Computed values

PdWP2 [P63/mmc] was studied in r2SCAN+rVV10, where its near-Fermi-level density of states (DOS, window half-width ≈ 0.2 eV) equals 0.207 states/eV per atom.

Within HSE06, V2CO [R3m, #160] is found to have a near-Fermi-level density of states (DOS, window half-width ≈ 0.2 eV) of 0.434 states/eV per atom and an average Fermi velocity of 4.375 10⁵ m/s.

Within PBEsol, ZrTiSi [P4/nmm] is found to have a near-Fermi-level density of states (DOS, window half-width ≈ 0.2 eV) of 0.849 states/eV per atom, a modulus of rigidity (Hill average) of 67.50 GPa, a modulus of elasticity (Hill average) of 174.8 GPa, a single-crystal elastic constant C11 of 184.5 GPa, a single-crystal elastic constant C12 of 137.0 GPa and a single-crystal elastic constant C13 of 85.48 GPa.

Within rVV10, Zn3Pd2Zr [P4mm, #99] is found to have a near-Fermi-level density of states (DOS, window half-width ≈ 0.2 eV) of 0.619 states/eV per atom.

MnCo4Fe [P6/mmm, #191] was studied in LDA (remark: doubtful), where its near-Fermi-level density of states (DOS, window half-width ≈ 0.2 eV) equals 1.234 states/eV per atom, its spin polarisation near the Fermi level equals -25.53 % and its maximum local spin moment equals 2.390 Bohr magnetons.

Within HSE12, δ-SnAu (-1% [0001] uniaxial strain) is found to have a near-Fermi-level density of states (DOS, window half-width ≈ 0.2 eV) of 0.295 states/eV per atom, an average Fermi velocity of 12.15 10⁵ m/s, a strain energy of 0.966 meV/atom and a uniaxial tensile stress (negative in compression) of -1.381 GPa.

Within LDA, In4Se3 [R-3m, #166] is found to have a near-Fermi-level density of states (DOS, window half-width ≈ 0.2 eV) of 0.419 states/eV per atom.

Within SCAN+rVV10, NbVPt8 [Cmmm] is found to have a near-Fermi-level density of states (DOS, window half-width ≈ 0.2 eV) of 0.859 states/eV per atom.

L12 Cu3Pd was studied in PBEsol, where its near-Fermi-level density of states (DOS, window half-width ≈ 0.2 eV) equals 0.374 states/eV per atom, its directionally averaged bare plasma frequency equals 7.006 eV, its ρ0λ averaged over transport directions equals 7.963 10⁻¹⁶ Ω m² and its total energy with respect to the I4/mmm structure equals -8.03 meV/atom.

Zr2PdIrCu2In2 [P-4m2] was studied in HSE06, where its near-Fermi-level density of states (DOS, window half-width ≈ 0.2 eV) equals 0.406 states/eV per atom.

AgPd [P-6m2, #187] was studied in vdW-DF3-opt1, where its near-Fermi-level density of states (DOS, window half-width ≈ 0.2 eV) equals 0.477 states/eV per atom and its average Fermi velocity equals 6.697 10⁵ m/s.

Rh2TiW3 [Fmm2, #42] was studied in r2SCAN, where its near-Fermi-level density of states (DOS, window half-width ≈ 0.2 eV) equals 0.835 states/eV per atom, its directionally averaged bare plasma frequency equals 3.109 eV and its ρ0λ averaged over transport directions equals 14.35 10⁻¹⁶ Ω m².

SnRu2Zr [Fm-3m, #225] was studied in r2SCAN, where its near-Fermi-level density of states (DOS, window half-width ≈ 0.2 eV) equals 0.086 states/eV per atom.

Within r2SCAN+D3(BJ), TiF [R-3m] (at 1.5 GPa) is found to have a near-Fermi-level density of states (DOS, window half-width ≈ 0.2 eV) of 0.319 states/eV per atom and an average Fermi velocity of 1.618 10⁵ m/s.

Sn6O [P-31m] was studied in r2SCAN-L, where its near-Fermi-level density of states (DOS, window half-width ≈ 0.2 eV) equals 0.589 states/eV per atom.

Experiment gives unstrained SnFe3 (P63/mmc) an ordered moment of 2.2 μB (for Fe, saturation magnetisation). Within BLYP, D019 SnFe3 [P63/mmc, #194] (+1% [1-100] uniaxial strain) is found to have a near-Fermi-level density of states (DOS, window half-width ≈ 0.2 eV) of 0.615 states/eV per atom, a spin polarisation near the Fermi level of -9.23 % and a maximum local spin moment of 2.392 Bohr magnetons.